Compound & Space group & Case & Theory & Computed smallest direct gap [eV] & observed \\
\hline
tetragonal F$_2$Sn & - & - & HSE06@PBE & 4.796 & - \\
YInGa2O6 & P-3m1 & +1.5% biaxial strain in the (0001) plane & GGA-PBEsol & 2.163 & - \\
B$_3$N$_4$Sc & #215 & - & GGA-PBE & 3.540 & - \\
zinc-blende CdS & F-43m & - & HSE06@PBE & 2.026 & band gap = 2.4 eV (zincblende, 300 K, direct) \\
paraelectric LiNbO$_3$ & - & - & PBE0@PBE & 5.185 & LiNbO3 (R3c): smallest direct gap = 3.8 eV (single crystal, optical absorption) \\
Hf$_2$O$_8$TiZr & #3 & +1.6% uniaxial strain along [001] & GW (G0W0 from PBE) & 4.797 & - \\
ZrO2 & Pca21 & - & GW (G0W0 from PBE) & 5.516 & ZrO2 (monoclinic, P21/c): smallest direct gap = 5.3 eV (electron energy loss spectroscopy) \\
GaAl4P5 & I-4m2 & +0.5% biaxial strain in the (001) plane & HSE & 2.364 & - \\